First-principles data

delafossite CuInO2 [R-3m], Nb substituting for In, 25% Nb
functional: r2SCAN
lattice constant a: 3.332 Å
lattice constant c: 17.27 Å

LaCu4P3 [P4/mmm], O_P defect (4-fold site), substituted fraction x = 1/12
functional: r2SCAN
lattice constant a: 3.849 Å
lattice constant c: 8.376 Å
mean distance from the doped site to its 4 nearest neighbours: 2.158 Å
change in volume per atom: -1.795 %

Y3RuO7 [C2221], Co substituting for Ru, 1 in 4
functional: r2SCAN
remark: not the ground state
lattice constant a: 7.399 Å
lattice constant b: 10.38 Å
lattice constant c: 7.331 Å
mean distance from the doped site to its 6 nearest neighbours: 1.871 Å
change in volume per atom: -0.983 %

rhombohedral lanthanum chromite, Sr_La defect, substituted fraction x = 1/8
functional: r2SCAN
lattice constant a: 5.514 Å
lattice constant c: 13.29 Å
mean distance from the doped site to its 9 nearest neighbours: 2.700 Å
change in volume per atom: -0.705 %

arsenopyrite-type FeAsTe
functional: r2SCAN
lattice constant a: 6.199 Å
lattice constant b: 6.099 Å
lattice constant c: 6.223 Å
density: 7.994 g/cm³
mean distance to the nearest neighbour: 2.401 Å
β of the conventional cell: 114.2 °
expt.: density = 7.98 g/cm³ (arsenopyrite type, 298 K, X-ray density)

URhSn [P-62m]
functional: PBEsol
lattice constant a: 7.213 Å
lattice constant c: 4.038 Å
expt.: a = 7.358, c = 3.983 Å (85 K, neutron powder diffraction)

IrRhNi2Al4 [P4/mmm]
functional: PBEsol
lattice constant a: 2.937 Å
lattice constant c: 11.62 Å

Hf2Ge [I4/mcm], Sc substituting for Hf, 1 in 16
functional: r2SCAN
lattice constant a: 6.615 Å
lattice constant c: 5.284 Å
mean distance from the doped site to its 15 nearest neighbours: 3.215 Å
change in volume per atom: 0.381 %